DFT results

When cubic CsMnF<sub>3</sub> is calculated with LDA (remark: not the ground state), the volume is 15.1 Å³/atom.
We ran r2SCAN on Ni5Cu3Al4 (P3m1) and found that its density of states within about 0.4 eV of the Fermi level is 0.472 states/eV per atom.
When MgGa<sub>2</sub>GeN<sub>4</sub> (I-4) is calculated with PBEsol (remark: without LO-TO splitting), the top optical phonon is 695 cm-1.
We ran PBE0 on Ag<sub>2</sub>S (Cmcm) (-2.4% (100) biaxial strain) and found that its theoretical smallest direct gap is 2.421 eV. As measured, unstrained Ag2S (P21/c) has a band gap of 0.9 eV (300 K).
When TaVN<sub>2</sub> (Imm2) (-1.5% axial strain in the [010] direction) is calculated with PBEsol, the theoretical band gap is 0.00 eV.
We ran PBEsol on FeCrSiGe (P2<sub>1</sub>) (+1% (100) biaxial strain) and found that its lattice constant a is 4.553 Å, its lattice constant b is 4.588 Å, its lattice constant c is 4.633 Å, its density is 7.158 g/cm³, its mean distance to the nearest neighbour is 2.319 Å and its shortest distance from Si to its first shell of neighbours is 2.263 Å.
When Be<sub>2</sub>TaVGa<sub>2</sub> (P-6m2) is calculated with PBEsol, the energy of formation is -0.14 eV/atom.
When Hg<sub>3</sub>S<sub>2</sub>Se (R3) is calculated with r2SCAN, the density is 7.547 g/cm³, the mean distance to the nearest neighbour is 2.585 Å, the lattice constant a is 7.374 Å, the lattice constant c is 20.88 Å and the mean distance from the Hg site to its 4 nearest neighbours is 2.610 Å.
When ordered AlSb<sub>0.75</sub>As<sub>0.25</sub> (Amm2) (+0.8% (001) biaxial strain) is calculated with PET-OMAD-S (machine-learned potential), the lowest optical phonon at the zone centre (negative if imaginary) is 52.79 cm⁻¹.
When TaVMoSi6 (P2) (at 1.5 GPa) is calculated with PBE, the longest distance from V to its first shell of neighbours is 2.772 Å and the change in volume is -0.795 %.
When W3Re (P4/mmm) is calculated with PET-OMat-S (machine-learned potential), the lowest optical phonon at the zone centre (negative if imaginary) is 59.30 cm⁻¹.
We ran Vashishta (force field) on β-tridymite SiO<sub>2</sub> (P6<sub>3</sub>/mmc) (-0.8% axial strain in the [0001] direction) (remark: without LO-TO splitting) and found that its top optical phonon is 580 cm-1. Experiment gives unstrained SiO2 (P42/mnm) a highest zone-centre phonon of 966.2 cm⁻¹ (Raman).
We ran r2SCAN on ordered Ta<sub>0.5</sub>Nb<sub>0.5</sub>O<sub>2</sub> (Pmmm) (+2.4% axial strain in the [010] direction) and found that its longest distance from Ta to its first shell of neighbours is 2.105 Å and its mean transverse strain is -0.473 %.
When In2Mn2O7 (Fd-3m) (spins alternating (001) planes) is calculated with LDA+U, the theoretical smallest direct gap is 1.345 eV.
We ran rev-vdW-DF2 on W<sub>3</sub>MoSe<sub>4</sub>Te<sub>4</sub> (P3m1) and found that its volume is 22.9 Å³/atom.
When InWO<sub>3</sub> (Pm-3m) (starting from the R3c structure) is calculated with LAK (remark: doubtful: it includes the strain energy of another functional's geometry), the energy of formation is -1.71 eV/atom.